Calculated properties

Crystal	Symmetry	Case	lab value	Functional	Remark	Result
PtSe₄Zr	-	sheet	-	DFT (PBE)	-	calculated min. direct gap 0.672 eV
BaSi₂	P6/mmm	-	BaSi2 (Pnma): bulk modulus = 27.94 GPa (powder, high-pressure X-ray diffraction)	DFT (PBE)	-	bulk modulus 48 GPa
CuAu-ordered AsGa₂P	P4̄m2	ε_biax = -2% in the (001) plane	-	SevenNet-0 (machine-learned potential)	-	lowest zone-centre optic mode frequency (negative when imaginary) 96.63 1/cm
NiGe	F-43m	-	-	DFT (PBE)	-	N(E) within ~0.2 eV of E_F 0.523 states/eV per atom; average v_F 7.873 10⁵ m/s
AgCuS	Cmcm	ε_biax = -1.5% in the (001) plane	-	DFT (PBE)	without LO-TO splitting	top zone-centre optical mode 301 1/cm
TiSTe	P3m1	on the lattice of WSTe	-	PBE+D3(BJ)	-	mean nearest-neighbour distance 2.550 angstrom; average of the 6 shortest interatomic distances from the Ti site 2.587 angstrom
zinc-blende AlP	F-43m	-	-	GFN1-xTB (tight binding)	-	average volume per atom 21.5 Å^3/atom
LaLuO3	P3m1	+1.6% uniaxial strain along [0001], other dimensions held	unstrained LaLuO3 (perovskite, Pnma): optical gap = 5.6 eV	DFT (r2SCAN)	-	calculated bandgap energy 4.55 eV
Ruddlesden-Popper Ba₂O₄Sn	I4/mmm	ε_biax = -2.4% in the (001) plane	-	vdW-DF-C09	-	energy difference ΔE with respect to the unstrained lattice 13.42 meV atom⁻¹; average of the two in-plane principal stresses (tension taken as positive) -5.741 GPa
NiAsSe	P213	at 4 GPa	NiAsSe (P213) at ambient pressure: a = 5.847 Å (diffraction); NiAsSe (jolliffeite, Pa-3) at ambient pressure: density = 7.1 g/cm³	DFT (PBE)	-	lattice constant a 5.808 angstrom; theoretical density 7.208 g/cm^3; mean nearest-neighbour distance 2.405 angstrom; distance from arsenic to the closest atom in its first coordination shell 2.394 angstrom; maximum first-shell bond length around arsenic 2.484 angstrom; dilatation ΔV/V -3.556 %
Mg₃S₈Zn₅	Pm	ε_biax = +1% in the (100) plane	-	DFT (r2SCAN)	-	lattice constant a 6.667 angstrom; cell parameter along the b axis 3.915 angstrom; cell length c 12.80 angstrom; theoretical density 3.261 g/cm^3; mean nearest-neighbour distance 2.361 angstrom; distance from zinc to the closest atom in its first coordination shell 2.332 angstrom
Rb3ScCl6	Fm-3m	-	-	SCAN	doubtful	effective mass of electrons 2.47 m_e
Mn₄N	Pm3̄m	ε_biax = +1.2% in the (111) plane	unstrained Mn4N (Pm-3m): a = 3.865 Å (powder, X-ray diffraction), density = 6.789 g/cm³ (X-ray density)	DFT (PBEsol)	-	lattice constant a 3.704 angstrom; theoretical density 7.638 g/cm^3; mean nearest-neighbour distance 2.002 angstrom; distance from manganese to the closest atom in its first coordination shell 1.852 angstrom; maximum first-shell bond length around manganese 2.637 angstrom; out-of-plane strain ε_⊥ for the (111) orientation -0.850 %
O₄TaW	Pmn2₁	-	-	DFT (PBEsol)	-	ΔE_f -2.28 eV per atom
MoS₂Se₂W	-	sheet	-	DFT (PBE)	doubtful	conduction band minimum below the vacuum level 3.70 eV
Ge₂S₅Sc₂	P3̄m1	-	-	DFT (PBE)	-	effective mass of electrons 0.37 m_e